DFT (LDA) predicts that hexagonal NaSnAs in #186 has a bulk modulus K of 33 GPa.
When unstrained CdTe (F-43m) is measured, the bulk modulus is 43.7 GPa. DFT-PBEsol predicts that cubic cadmium telluride ((001) plane strained biaxially by -2.4%) has a bulk modulus K of 45 GPa.
DFT-PBEsol predicts that krutaite (copper diselenide) has a bulk modulus K of 79 GPa.
SevenNet-0 (machine-learned potential) predicts that WMoCSi in Pmm2 (remark: doubtful: it relaxed to a cell whose proportions differ from the given one's by over 8%) has a bulk modulus K of 242 GPa.
DFT-PBEsol predicts that Hf2NbCN2 in P3m1 has a bulk modulus K of 283 GPa.
DFT-PBEsol predicts that beta-Li3N in P63/mmc (+3% uniaxial strain along [1-100]) has a bulk modulus K of 61 GPa.
PET-OMAD-S (machine-learned potential) gives L12 ScPd3 in Pm-3m a bulk modulus K of 147 GPa.
PET-OMat-S (machine-learned potential) gives cubic CoCuAl2 in #225 a bulk modulus K of 145 GPa.
PET-OMAD-S (machine-learned potential) gives CuAu-I-type GaSb0.5As0.5 a bulk modulus K of 53 GPa.
PET-MAD-S 1.6 (machine-learned potential) predicts that hexagonal ordered MoAs0.5P0.5 in #187 has a bulk modulus K of 182 GPa.
PET-MAD-S 1.6 (machine-learned potential) predicts that tetragonal NbTiN2 in #129 has a bulk modulus K of 279 GPa.
DFT-PBEsol gives trigonal CaGaSnH in #156 a bulk modulus K of 47 GPa.
DFT-r2SCAN predicts that orthorhombic Ta2MoCN2 in #38 has a bulk modulus K of 321 GPa.
DFT-r2SCAN gives rhombohedral TiNbMoC2 in #160 a bulk modulus K of 240 GPa.
DFT-PBEsol gives cubic Y3LuPt4Sb4 in #215 a bulk modulus K of 112 GPa.
DFT (LDA) predicts that tetragonal GaAl2As2Sb in #119 has a bulk modulus K of 68 GPa.
Measurements on FeSi (P213) find a bulk modulus of 176 GPa (B20, single crystal, single-crystal X-ray diffraction). PET-OMAD-S (machine-learned potential) predicts that B20 iron monosilicide has a bulk modulus K of 213 GPa.
SevenNet-0 (machine-learned potential) predicts that orthorhombic Sr3LaBi2 in #71 has a bulk modulus K of 25 GPa.
DFT-PBEsol predicts that tetragonal ordered LiI0.5Cl0.5 in #123 has a bulk modulus K of 26 GPa.
DFT-PBE gives NbZn2 in Fd-3m a bulk modulus K of 157 GPa.
DFT-PBEsol gives tetragonal B2NP in #122 ((110) plane strained biaxially by +0.5%) a bulk modulus K of 235 GPa.
When CaTe (rock-salt, Fm-3m) at ambient pressure is measured, the bulk modulus is 42 GPa. DFT-PBEsol gives rock-salt calcium telluride in #225 (under an applied pressure of 1 GPa) a bulk modulus K of 45 GPa.
PET-OMAD-S (machine-learned potential) gives trigonal ordered Cd0.5Mg0.5S in #156 a bulk modulus K of 57 GPa.
DFT-PBEsol predicts that K8TeSe3 in Pm-3m has a bulk modulus K of 16 GPa.
When KHF2 (I4/mcm) at ambient pressure is measured, the bulk modulus is 25.1 GPa (powder). DFT-PBEsol predicts that tetragonal potassium hydrogen difluoride (under an applied pressure of 8 GPa) has a bulk modulus K of 68 GPa.
DFT-PBEsol gives cubic HfNiSi in #216 a bulk modulus K of 168 GPa.
Experimentally, NaCl (Fm-3m) has a bulk modulus of 24.3 GPa. DFT-PBEsol predicts that rock-salt NaCl in Fm-3m has a bulk modulus K of 26 GPa.
DFT-PBEsol predicts that trigonal PtCuAl in #156 has a bulk modulus K of 171 GPa.
MACE-MPA-0 (machine-learned potential) gives hexagonal ordered ZrTa0.5Nb0.5N2 in #187 a bulk modulus K of 301 GPa.
Measurements on CsI (Pm-3m) find a bulk modulus of 12.2 GPa. DFT-PBEsol predicts that CsI in Fm-3m has a bulk modulus K of 10 GPa.
When Cr (Im-3m) is measured, the bulk modulus is 160 GPa (298 K). DFT-PBEsol predicts that bcc chromium has a bulk modulus K of 284 GPa.
DFT-PBEsol predicts that half-Heusler TaFeSb has a bulk modulus K of 193 GPa.